With DFT-r2SCAN, we obtain for orthorhombic K2LiTlBi2 in Ibam a formation energy of -0.46 eV per atom.
Calculations on tetragonal Th3Sn2N in P4/mbm with DFT-r2SCAN yield a formation energy of -0.91 eV per atom.
With optB86b-vdW, we obtain for hexagonal P (phosphorus) in P63/mmc a formation energy of 0.14 eV per atom. In experiments on P (red), the formation enthalpy is -18.4 kJ/mol (298 K, relative to white P).
Calculations on trigonal LiH2F3 in P3121 with DFT-PBE yield a formation energy of -2.03 eV per atom.
Calculations on monoclinic Cs2KCo2O5 in Cm with r2SCAN+U yield a formation energy of -1.37 eV per atom.
With r2SCAN+U, we obtain for tetragonal Rb2VOCl4 in P4mm a formation energy of -2.05 eV per atom.
With DFT-r2SCAN, we obtain for BaBeF4 in I41/a a formation energy of -3.90 eV per atom.
With r2SCAN+rVV10, we obtain for rhombohedral RbK2Au3Bi2 in R-3m a formation energy of -0.42 eV per atom.
With DFT-r2SCAN, we obtain for monoclinic Na2SrCo(PO4)2 in P21/c a formation energy of -2.50 eV per atom.
Calculations on triclinic Tb2CuGe4O12 in P-1 with DFT-r2SCAN yield a formation energy of -2.29 eV per atom.
With r2SCAN+rVV10, we obtain for monoclinic GdBO3 (gadolinium borate) in P21/m a formation energy of -3.31 eV per atom.
Calculations on orthorhombic GdPt2 in Pnma with DFT-r2SCAN yield a formation energy of -1.02 eV per atom. As measured, GdPt2 (Fd-3m) has a formation enthalpy of -299.9 kJ/mol (powder, direct synthesis calorimetry).
With DFT-r2SCAN, we obtain for rhombohedral SrCu4As2 in R-3m a formation energy of -0.41 eV per atom.
Calculations on monoclinic TcRhGeAs in P21/m with DFT-r2SCAN yield a formation energy of -0.37 eV per atom.
With DFT-r2SCAN, we obtain for CeScSi-type GdTiGe a formation energy of -0.80 eV per atom.
Calculations on trigonal CsMn4As3 in P-3m1 with r2SCAN+rVV10 yield a formation energy of -0.47 eV per atom.